Computed values

## HgPb$_{3}$S$_{4}$ (P3m1, no. 156)
PET-OMat-S (machine-learned potential) results
volume: 33.4 Å³ per atom

## ordered W$_{0.25}$Mo$_{0.75}$Te$_{2}$ (Pmm2, no. 25), +2% biaxial strain in the (010) plane
rVV10 results
volume: 27.4 Å³ per atom

## Ga3Li (Pm-3m), -1.6% biaxial strain in the (111) plane
PET-OMAD-S (machine-learned potential) results
volume: 15.7 Å³ per atom

## GaInCdS$_{4}$ (P222, no. 16)
PBEsol+D3(BJ) results
volume: 22.6 Å³ per atom
observed: GaInCdS4 (P3m1): volume 24.13 Å³/atom (diffraction)

## Ag2Se (I4/mmm), -0.5% biaxial strain in the (001) plane
PET-OMat-S (machine-learned potential) results
volume: 22.3 Å³ per atom
observed: unstrained Ag2Se (P212121): volume 19.86 Å³/atom (290 K, diffraction)

## PdSb2 (Pa-3), -1% uniaxial strain along [110]
CHGNet 0.3.0 (machine-learned potential) results
volume: 23.6 Å³ per atom
observed: unstrained PdSb2 (Pa-3): volume 22.45 Å³/atom (diffraction)

## MnCrAsCl (P3m1), at 4 GPa
MACE-MPA-0 (machine-learned potential) results
volume: 18.0 Å³ per atom

## Zn$_{2}$MnMg$_{3}$O$_{6}$ (P3m1, no. 156), P3m1 order with 12% unlike pairs
DFT (PBEsol) results
volume: 12.1 Å³ per atom

## Li2NF (P-6m2), at 5 GPa
PET-OMat-S (machine-learned potential) results
volume: 8.5 Å³ per atom

## ordered In$_{0.5}$Ga$_{0.5}$Se (P6$_{3}$mc, no. 186), -1.5% biaxial strain in the (0001) plane
rev-vdW-DF2 results
volume: 26.8 Å³ per atom

## TiTa2Nb2N5 (C2/m), +1% biaxial strain in the (001) plane
DFT (PBE) results
volume: 10.8 Å³ per atom

## stishovite (silica), -1.2% uniaxial strain along [110]
DFT (PBEsol) results
volume: 7.8 Å³ per atom
observed: unstrained SiO2 (P42/mnm): volume 7.75 Å³/atom (diffraction)